compound, space group, case, experimental value, method, volume [Å³/atom]
Ga3PSb2, "I-4m2, tetragonal", at 1 GPa, -, PBEsol, 25.1
Ag2Cu3Pt, "P-6m2, hexagonal", -, -, MACE-MPA-0 (machine-learned potential), 14.8
CdPb3S6Sn2, "C2/m, monoclinic", -, -, PBEsol, 24.2
AlCu2Mg, "C2/m, monoclinic", -, -, HSE06, 14.2
WZr5, "C2/m, monoclinic", -, -, BEEF-vdW, 21.9
O4W2Zn, "Fd-3m, cubic", -0.75% biaxial strain in the (111) plane, -, PBEsol, 10.9
As4SiSnZn2, "I-42m, tetragonal", +1.6% biaxial strain in the (001) plane, -, PET-OMAD-S (machine-learned potential), 23.4
AsIn7N2P4, "R3m, rhombohedral", -, -, HSE06, 23.0
HfNi2TiW2, "Imm2, orthorhombic", -, -, PBEsol, 15.1
AlNb2B6, P6/mmm, -, -, PBEsol, 8.8
Hf2TiS6, P-3m1, -2% biaxial strain in the (0001) plane, -, rVV10, 21.1
Cu3FeN6Si6, "P-31m, trigonal", -, -, PBEsol, 18.8
zinc blende CdTe, "F-43m, cubic", +2% biaxial strain in the (110) plane, unstrained CdTe (F-43m): volume = 34.01 Å³/atom (diffraction), PET-OMAD-S+D3(BJ) (machine-learned potential), 33.6
Be4O3S, "Cm, monoclinic", -, -, PET-OMAD-S (machine-learned potential), 8.6
Cd2S3TeZn2, "R3m, rhombohedral", -, -, SOGGA, 23.6
CSZr2 MAX phase, -, +3% biaxial strain in the (10-10) plane, unstrained CSZr2 (P63/mmc): volume = 15.12 Å³/atom (diffraction), r²SCAN, 16.2
HfZrTi2Si2, Cm, -, -, r²SCAN, 17.3
GeLaPt, "I4_1md, tetragonal", -, -, PBEsol, 22.4
AuCd-type NbPt, -, -, -, LDA, 15.7
GaIn2Ir2Pd, "I4mm, tetragonal", -, -, r²SCAN, 16.1
AuPt2Zn, I-4m2, -, -, r²SCAN+rVV10, 15.2
A15 Nb3Ge, Pm-3n, +0.75% uniaxial strain along [110], unstrained Nb3Ge (Pm-3n): volume = 17.25 Å³/atom (diffraction), HSE06, 16.9
CuLaPt2, "Cmmm, orthorhombic", -, -, HSE06, 18.4
CGe3Si6, "Cm, monoclinic", -, -, BEEF-vdW, 19.3